Measurements on Sc2MnNiO6 (P21/c) find a = 4.999 Å (295 K, synchrotron powder XRD, on the paper's own axes). Within r2SCAN, double perovskite Sc₂MnNiO₆ (remark: not the ground state) is found to have a lattice constant a of 4.986 Å, a unit-cell edge length b of 5.342 Å and a lattice parameter c of 8.811 Å.

A neutral P interstitial in Ga4Al4P5As3 [Pmm2] (32-atom cell, from the pure elements) was studied in rSCAN (remark: doubtful: it includes the strain energy of another functional's geometry), where its E_form equals 3.56 eV.

Within PBEsol, CdAl₄AsP₃S [Pm] is found to have a CBM effective mass of 0.34 mₑ.

Within MACE-MPA-0+D3(BJ) (machine-learned potential), the (001) face of BaMgS₂ [Pnma] (6.9 Å thin film) is found to have a surface energy per unit area of 0.74 J/m².

Within r2SCAN, KSnH [Ama2] is found to have a hole conductivity effective mass (directional harmonic mean) of 0.489 mₑ.

Within AM05, a neutral vacancy on the ruthenium sublattice in RuAgF₆ [R3̄] (32-atom supercell) (remark: doubtful: the moment doesn't fit the electron count, so bands are partly filled on this k-mesh) is found to have a theoretical ε(lowest unoccupied) − ε(highest occupied) of 0.000 eV.

Within HSE06, bismuth replacing zirconium in a sheet of HfZrSnSe₆ (1 out of 4) (remark: doubtful: it includes the strain energy of another functional's geometry) is found to have a substitutional energy of 4.46 eV.

Sulfur replacing arsenic in ordered In₀.₇₅Al₀.₂₅As₀.₂₅Sb₀.₇₅ [P3m1] (1 out of 4) was studied in AM05, where its D(E) averaged from about 0.4 eV below to about 0.4 eV above EF equals 0.112 states/eV per atom.